theta-alumina, under an applied pressure of 3 GPa | PBEsol (remark: without LO-TO splitting) | highest zone-center phonon 832 cm⁻¹; vs measured: Al2O3 (corundum, R-3c) at ambient pressure: highest zone-centre phonon 751 cm⁻¹ (ceramic, Raman backscattering)